Formula & Symmetry & System & measured & Theory & Remark & V/N [Å^3/atom] \\
\hline
rhombohedral ZrTiS$_4$ & R$\bar{3}$m & - & - & PBEsol & - & 17.1 \\
orthorhombic In$_2$GaAlAs$_4$ & Pmm2 & - & - & PBE & - & 26.5 \\
Na5Cl3I2 & C2/m & - & - & PET-OMAD-S (machine-learned potential) & - & 26.4 \\
TaGaP & P-62m & +0.5% uniaxial strain along [0001] & - & PBEsol & - & 15.4 \\
trigonal HgS & P3$_1$21 & - & volume = 23.55 Å³/atom (diffraction) & PET-OMAD-S (machine-learned potential) & - & 20.4 \\
tetragonal Zr$_2$TiN$_2$O & I4/mmm & - & - & SevenNet-l3i5 (machine-learned potential) & - & 11.5 \\
trigonal MgSiNSb & P3m1 & uniaxial strain ε = -2% along [0001] & - & SevenNet-0+D3(BJ) (machine-learned potential) & doubtful: it relaxed to a cell whose proportions differ from the given one's by over 8% & 18.6 \\
L10 NiFe & P4/mmm & uniaxial strain ε = +1.5% along [001] & unstrained NiFe (P4/mmm): volume = 11.49 Å³/atom (diffraction) & LDA & - & 10.5 \\